Simulation summary

According to PBE, the (100) surface of MoNi3 [Pmmn] (4.2 Å film) has a vacuum work function of 4.99 eV.

According to rev-vdW-DF2, a free-standing 2D crystal of SnHfS3Se [Cm, #8] (1 ML) (remark: doubtful) has a vacuum work function of 6.41 eV.

According to rVV10, the (0001) surface of hexagonal tungsten disilicide [P6_422, #181] (4.4 Å slab) has a vacuum work function of 4.47 eV. When WSi2 (I4/mmm) is measured, the work function is 4.7 eV (approximate mid-value of reported values).

At the PBEsol level, the (111) surface of bcc Fe [Im-3m] (5.6 Å film) shows a vacuum work function of 4.12 eV. Experiment gives it a work function of 4.81 eV ((111) face).

According to PBE, a (001) slab of Pt2Mo (approximately 12 Å thick, with Ni on the outermost Pt sites) has a vacuum work function of 4.54 eV.

At the PBEsol level, the (11-20) surface of Cr2SbTe [P-6m2, #187] (8.0 Å slab) shows a vacuum work function of 4.48 eV.

According to PBE, a neutral Nb vacancy in a sheet of NbWS4 (36-atom cell) has a vacuum work function of 5.91 eV.

At the PBEsol level, a (001) film of MgMnGe (about 13 Å thick, with Ga for the outermost Mg) shows a vacuum work function of 4.83 eV.

At the RPBE level, the (100) surface of tetragonal BaFe2As2 [I4/mmm] (9.8 Å film) (remark: doubtful) shows a vacuum work function of 3.65 eV. When BaFe2As2 (122-type iron arsenide, I4/mmm) is measured, the work function is 1.8 eV ((001) face, photoemission spectroscopy).

According to PBE, the (11-20) surface of NbScC2 [R-3m, #166] (8.0 Å slab) has a vacuum work function of 3.77 eV.

At the WC level, the (0 0 1) surface of NbTa2Si6 [C222, #21] (19.7 Å slab) shows a vacuum work function of 4.25 eV.

At the LDA level, a (11-20) film of NiCu (about 7 Å thick ({110} on the underlying cubic axes), with Ag for the outermost Cu) shows a vacuum work function of 4.44 eV.

According to PBE, the (100) surface of IrCoSi2 [P21] (9.2 Å film) has a vacuum work function of 4.79 eV.

According to LDA, the (0 1 0) surface of Os2P2NCl [Pc, #7] (11.2 Å slab) has a vacuum work function of 5.40 eV.

At the PBEsol level, the (1 1 0) surface of ordered Hf0.5Ti0.5Si2 [F222, #22] (8.4 Å slab) shows a vacuum work function of 4.18 eV.

At the PBEsol level, the (11-20) surface of ordered Ta0.5Nb0.5C [P-6m2, #187] (5.5 Å slab) shows a vacuum work function of 3.94 eV.

According to PW91, a (11-20) slab of NiPdCo (approximately 8 Å thick, with In on the outermost Pd sites) has a vacuum work function of 3.97 eV.

At the PBE level, an iodine dopant on a selenium site (6-fold site) in a sheet of Bi2Sb2As2Se2Te7 (sublattice concentration 1/4) (remark: doubtful) shows a vacuum work function of 4.20 eV.

According to LDA, the (0 1 0) surface of ordered Zr0.25Hf0.75O2 [Cmmm, #65] (3.5 Å slab) has a vacuum work function of 5.92 eV.

At the LDA level, the (10-10) surface of Pb2AlCo2 [P-3m1, #164] (10.4 Å slab) shows a vacuum work function of 4.15 eV.

According to PBE, the (1 0 0) surface of anti-Ruddlesden-Popper Sr4Sb2O [I4/mmm, #139] (12.3 Å slab) has a vacuum work function of 2.93 eV.

At the PBE level, the (10-10) surface of 1T-NiTe2 [P-3m1] (10.0 Å film) shows a vacuum work function of 4.72 eV. When NiTe2 (P-3m1) is measured, the work function is 4.5 eV (single crystal, (0001) face, 300 K, low-energy cutoff in two-photon photoemission).

At the r2SCAN level, a (10-10) film of Sr (about 11 Å thick) shows a vacuum work function of 2.54 eV.

According to LDA, a free-standing 2D crystal of niobium disulfide [P6_3mc, #186] (1 ML) has a vacuum work function of 5.51 eV.